DFT (r2SCAN) predicts that Sc4AgNi2Cd (R-3m) (on the lattice of Sc4AgNi2Zn) has a nearest-neighbor distance averaged over all atoms of 2.797 Å and a mean distance d_avg of the 8 nearest atoms from the Cd site of 2.852 Å.
MACE-MPA-0 (machine-learned potential) gives AlMn2Ti (#123) an atomic volume of 13.2 Å^3/atom.
DFT (PBEsol) gives Mg4ZnSe5 (R3m) an atomic volume of 25.4 Å^3/atom.
hybrid DFT (HSE06) gives InCd2LiSe4 (#121) (biaxial ε∥ = -1.5%, (001) plane) a theoretical minimum direct band gap of 2.068 eV, a harmonic mean of the directional hole effective masses of 0.382 m_e, a ΔE vs. the undeformed cell of 1.654 meV per atom and a mean in-plane stress σ∥ (positive = tensile) of -0.629 GPa.
optB86b-vdW gives CClN (I4mm) (at 4 GPa) an atomic volume of 17.6 Å^3/atom. Experimentally, CClN (Pmmn) at ambient pressure has a volume of 21.63 Å³/atom (diffraction).
OFR2 gives SnSTe (#53) (remark: doubtful: it includes the strain energy of another functional's geometry) a ΔE relative to the Aem2 configuration of -35.73 meV per atom.
SOGGA predicts that Nb2Se (#129) (biaxial ε∥ = +2%, (001) plane) has a density of states N(E) averaged over approximately EF ± 0.2 eV of 0.603 states/eV per atom.
GW (G₀W₀@r²SCAN) gives Zn3Hg2CdSe6 (#25) a theoretical minimum direct band gap of 1.018 eV and a median of the energy distribution of optical transitions of 5.314 eV.
DFT (PBEsol) gives Ir4N (#221) a heat of formation of 0.78 eV per atom.
PET-OMat-S (machine-learned potential) gives Ba3Pb2Ge2 (Immm) a lowest Γ-point phonon frequency excluding acoustic modes (imaginary reported as negative) of 20.32 cm-1.
hybrid DFT (HSE06) gives Al4In2N5P (#156) a density of states N(E) averaged over approximately EF ± 0.4 eV of 0.034 states/eV per atom.
hybrid DFT (HSE06) predicts that Pd2Si (#189) (-3% biaxial strain parallel to (11-20), zero out-of-plane strain) has a theoretical VBM–CBM gap of 0.00 eV. As measured, unstrained Pd2Si (P-62m) has a band gap of 0 eV (a metal, no gap).
PET-OMAD-S (machine-learned potential) predicts that SnSi3CGe3 (P3m1) has a heat of formation of 0.20 eV per atom.
PET-OMat-S (machine-learned potential) gives NiBa2O3F (#129) an atomic volume of 16.2 Å^3/atom.
MN15-L predicts that TiHf2S5Se (#156) (constrained to the Hf2SnS5Se lattice) has a median of the energy distribution of optical transitions of 4.009 eV.
hybrid DFT (HSE06) gives WNbGe2Si2 (#12) (at 2.5 GPa) a density of states N(E) averaged over approximately EF ± 0.2 eV of 0.205 states/eV per atom.